Calculated properties

At the PBE level, monoclinic CsGeBr₂Cl [Cm, no. 8] shows a calculated band gap of 1.48 eV. At the LDA level, the (11-20) surface of TlGaPAs [P3m1] (6.1 Å film) shows a calculated band gap of 0.43 eV. At the HSE06+D4 level, Be2AlGa3O8 [Pm] shows a calculated band gap of 4.73 eV. At the HSE06 level, SnGeO4 [P2/c] shows a calculated band gap of 2.95 eV. According to PBE, a L12 Fe₃Ge(111) slab (10.5 Å thick layer) has a calculated band gap of 0.00 eV. At the HSE06@PBE level, the (101̄0) facet of trigonal LuF₃ (lutetium trifluoride) [P3̄m1, no. 164] (13.4 Å thick layer) shows a calculated band gap of 9.50 eV. According to PBE, scheelite-type hafnium germanate has a calculated band gap of 4.22 eV. At the HSE06@PBE level, HfZrO4 [I-4m2] shows a calculated band gap of 6.03 eV. At the optB88-vdW level, rhombohedral ordered In₀.₅Ga₀.₅AlO₃ [R3, no. 146] shows a calculated band gap of 2.88 eV. According to PBEsol+D3, a cubic Tl-Bi compound TlBi(110) slab [F4̄3m, no. 216] (14.5 Å thick layer) has a calculated band gap of 0.00 eV. At the HSE06 level, α-manganese(II) sulfate shows a calculated band gap of 5.01 eV. Experimentally, Y2O3 (cubic, Ia-3) has a band gap of 5.6 eV. According to PBE, monoclinic Y₂O₃ (yttria) [P2₁/m, no. 11] has a calculated band gap of 2.84 eV. In the lab, SnTe (Fm-3m) shows a band gap of 0.18 eV (NaCl type, at L). According to SCAN, rock-salt tin(II) telluride [Fm3̄m, no. 225] has a calculated band gap of 0.00 eV. According to rev-vdW-DF2, monoclinic ordered Hf₀.₅Zr₀.₅Se₂ [P2/c, no. 13] has a calculated band gap of 0.25 eV. At the HSE06 level, orthorhombic BiSbS₂I₂ [Pmc2₁, no. 26] shows a calculated band gap of 2.20 eV. According to HSE06@PBE, orthorhombic GaAl₂Sb₃ (gallium aluminum antimonide) [Imm2, no. 44] has a calculated band gap of 1.26 eV. At the WC level, a (110)-oriented slab of Pt-Fe compound PtFe (around 8 angstroms thick, outermost iron swapped out for manganese) shows a calculated band gap of 0.00 eV. According to HSE06, ZrTiCl8 [P2] has a calculated band gap of 3.73 eV. Experimentally, CaCl2 (Pnnm) has a band gap of 10.5 eV (single crystal, XPS and quantum yield). At the PBE level, orthorhombic CaCl2 [Pnnm] shows a calculated band gap of 5.43 eV. Experiment gives CoS2 (Pa-3) a band gap of 0 eV (a metal, no gap). According to HSEsol, CoS2 [Pa-3] has a calculated band gap of 0.00 eV. At the PBE level, a 2D form of 3R-molybdenum disulphide [R3m, no. 160] (3 monolayers) shows a calculated band gap of 1.01 eV. In the lab, SrTiO3 (I4/mcm) shows a band gap of 3.25 eV (perovskite, single crystal, 8 K, time-gated photoluminescence). According to WC, tetragonal STO has a calculated band gap of 1.87 eV. At the HSE06@PBE level, a zinc-blende tin carbide(110) slab (film thickness: 8.9 Å, termination: H) shows a calculated band gap of 2.52 eV. According to HSE06@PBE, Cs2LiSbI4Br2 [Pm] has a calculated band gap of 1.01 eV.